Within PBEsol, monoclinic Ta2Nb7 (space group C2/m, monoclinic) (-1% biaxial strain in the (100) plane) is found to have a density of states within about 0.2 eV of the Fermi energy of 1.448 states/eV per atom, a strain energy of 1.818 meV/atom and an average of the two in-plane principal stresses (tension taken as positive) of -1.657 GPa.
Within TASK, monoclinic KNa2Sc3Se6 (space group Cm, monoclinic) is found to have a calculated direct band gap of 2.834 eV.
Within PBEsol, hexagonal Ca2SrI6 (space group P-62m, hexagonal) (remark: doubtful: the cell is unstable against strain in DFT) is found to have an elastic stiffness coefficient c11 of 10.62 GPa, an elastic stiffness coefficient c12 of 60.55 GPa, an elastic stiffness coefficient c13 of 22.72 GPa, an elastic stiffness coefficient c33 of 32.93 GPa and an elastic stiffness coefficient c44 of 15.88 GPa.
Within PBEsol, rhombohedral AgInS2 (space group R3m, rhombohedral) is found to have an E_f of -0.36 eV per atom.
tetragonal Sr2PtAuN (space group P4/mmm, tetragonal) was studied in r2SCAN, where its volume per atom equals 22.3 A^3/atom.
hexagonal La2CuSi3 (space group P-6m2, hexagonal) was studied in r2SCAN, where its electron-phonon resistivity at 300 K equals 35.2 micro-ohm cm.
rhombohedral BaMgAg2 (space group R-3m, rhombohedral) was studied in PET-OMat-S (machine-learned potential), where its volume per atom equals 29.0 A^3/atom.
Within SG4, cubic Pd3In (space group Pm-3m, cubic) is found to have a density of states within about 0.2 eV of the Fermi energy of 0.832 states/eV per atom and a ⟨vF⟩ of 3.499 10⁵ m/s.
Within BLYP, tetragonal TiAuZn2 (space group P4/mmm, tetragonal) is found to have a softest optical mode frequency at q = 0 (negative if unstable) of 92.30 1/cm.
NiPtAu8 (space group P4/m) was studied in MACE-MPA-0 (machine-learned potential), where its speed of sound (shear waves, polycrystal) equals 1.260 km/s and its θD^el equals 165.2 K.
Within r2SCAN, monoclinic CrGaNbVO8 (space group Cm, monoclinic) is found to have a volume per atom of 12.0 A^3/atom.
Within PBEsol, tetragonal TiRuCu2 (space group P4/mmm, tetragonal) is found to have an electron-phonon resistivity at 300 K of 13.9 micro-ohm cm.
Within PBEsol, D019 Mn3Ge (+2.4% biaxial strain in the (11-20) plane) is found to have a softest optical mode frequency at q = 0 (negative if unstable) of 118.5 1/cm.
tetragonal Sc2HfInC (space group P4/mmm, tetragonal) was studied in PET-OMat-S (machine-learned potential), where its volume per atom equals 18.6 A^3/atom.
Experiment gives CdGeAs2 (I-42d) a highest zone-centre phonon of 273.7 cm⁻¹ (room-temperature micro-Raman). Within SevenNet-l3i5 (machine-learned potential), chalcopyrite CdGeAs2 (space group I-42d) (remark: without LO-TO splitting) is found to have an ω_max(Γ) of 230 1/cm.
Within HSE06, monoclinic Ti3MoGe2 (space group P2/m, monoclinic) is found to have a volume per atom of 15.3 A^3/atom.
Ca3In2As4 (space group C2/m) was studied in HSE06, where its E_f equals -0.91 eV per atom.
Within SCAN, orthorhombic GePb3C3Sn (space group Pmm2, orthorhombic) is found to have a density of states within about 0.2 eV of the Fermi energy of 0.161 states/eV per atom.
Within r2SCAN+D3(BJ), orthorhombic CuSiO3 (space group Pmma, orthorhombic) (+3% uniaxial strain along [010], other dimensions held) (remark: not the ground state) is found to have a ⟨dNN⟩ of 1.692 Å, a shortest Si–X distance (X in the first shell) of 1.618 Å and a distance from Si to its farthest first-shell neighbor of 1.678 Å.
Within PBEsol, LiSn2Cl5 (space group P1) is found to have a lattice constant a of 5.562 Å, a b lattice parameter of 6.521 Å, a unit cell dimension c of 6.797 Å, a ρ_calc of 3.251 g cm⁻³ and a ⟨dNN⟩ of 2.546 Å.
Within PBEsol, rhombohedral Y2Co3Al (space group R-3m, rhombohedral) is found to have an E_f of -0.30 eV per atom.
monoclinic BaLaF5 (space group C2/c, monoclinic) was studied in r2SCAN, where its average distance from Ba to its 8 nearest neighbors equals 2.730 Å.
open-framework Si (Si24) (space group Cmcm, orthorhombic) (+2.25% shear strain between [010] and [001]) was studied in HSE06, where its softest optical mode frequency at q = 0 (negative if unstable) equals 61.20 1/cm.
Within HSE06, orthorhombic VW (space group Cmmm, orthorhombic) is found to have a density of states within about 0.4 eV of the Fermi energy of 0.724 states/eV per atom and an ω_max(Γ) of the simulation cell of 312.9 1/cm.
monoclinic VAu (space group P2/m, monoclinic) was studied in SevenNet-l3i5 (machine-learned potential), where its bulk elastic modulus equals 166 GPa.
monoclinic CsRbAs2H2 (space group Cm, monoclinic) was studied in PBEsol (remark: doubtful: it relaxed to a cell whose proportions differ from the given one's by over 8%), where its ω_max(Γ) of the simulation cell equals 1939 1/cm and its enthalpy of mixing ΔH_mix from the C2/m end members CsAsH and RbAsH equals 4.276 meV/atom.
Within LDA, hexagonal Mn3Si (space group P6_3/mmc, hexagonal) (on the lattice of Mn3Ge) is found to have a total magnetic moment per atom of 1.19 μ_B/atom.
Within r2SCAN+rVV10, monoclinic PbTi2O5 (space group C2, monoclinic) (remark: doubtful) is found to have an electron band mass of 1.91 m_0.
Within PET-OMat-S (machine-learned potential), trigonal HgMg3SeTe3 (space group P3m1, trigonal) is found to have a softest optical mode frequency at q = 0 (negative if unstable) of 22.37 1/cm.
Within HISS, cubic Sc2IrAg (space group Fm-3m, cubic) is found to have a calculated energy gap of 0.00 eV.
Ni3In (space group P63/mmc) was studied in PBEsol+DMFT, where its largest long-lived d-shell local moment in the paramagnetic state equals 0.184 μB, its max. instantaneous d moment equals 1.003 μB and its mass enhancement m*/m equals 1.869.
monoclinic K2TlGaSe6 (space group Cm, monoclinic) was studied in LDA, where its volume per atom equals 26.7 A^3/atom.